Calculated properties

MnZrO3 (manganese zirconium oxide) in R-3, rhombohedral was studied in PBE+U, where its calculated lowest direct band-gap energy E_dir equals 3.697 eV. When SiO2 (P42/mnm) is measured, the optical gap is 8.75 eV (single crystal, 290 K, optical absorption threshold). Within WC, SiO2 in C2, monoclinic is found to have a calculated lowest direct band-gap energy E_dir of 6.177 eV. Within PBE+D3, NaLiAl2Se4 (sodium lithium aluminum selenide) in C2221, orthorhombic is found to have a calculated lowest direct band-gap energy E_dir of 2.603 eV. Mo4S4SeTe3 in Cm, monoclinic (biaxially strained by +1.6% in the (100) plane) was studied in PBE+D3(BJ) (remark: doubtful: the gap is so narrow that the bands may be crossed or inverted), where its calculated lowest direct band-gap energy E_dir equals 0.384 eV. Within r2SCAN+rVV10, RuSi (ruthenium silicide) in P213, cubic (in the CoSi lattice) is found to have a calculated lowest direct band-gap energy E_dir of 0.335 eV. Within PBEsol, PbSrZr2O6 in P4/mmm is found to have a calculated lowest direct band-gap energy E_dir of 3.103 eV. Within PBE, InAlSb2 in P-4m2 is found to have a calculated lowest direct band-gap energy E_dir of 0.695 eV. In experiments on BN (hexagonal (layered), P63/mmc), the smallest direct gap is 6.42 eV (film, 300 K, photocurrent excitation spectroscopy). hexagonal BN ([1-100] axis strained by -2.4%, remaining dimensions unchanged) was studied in LDA, where its calculated lowest direct band-gap energy E_dir equals 3.514 eV.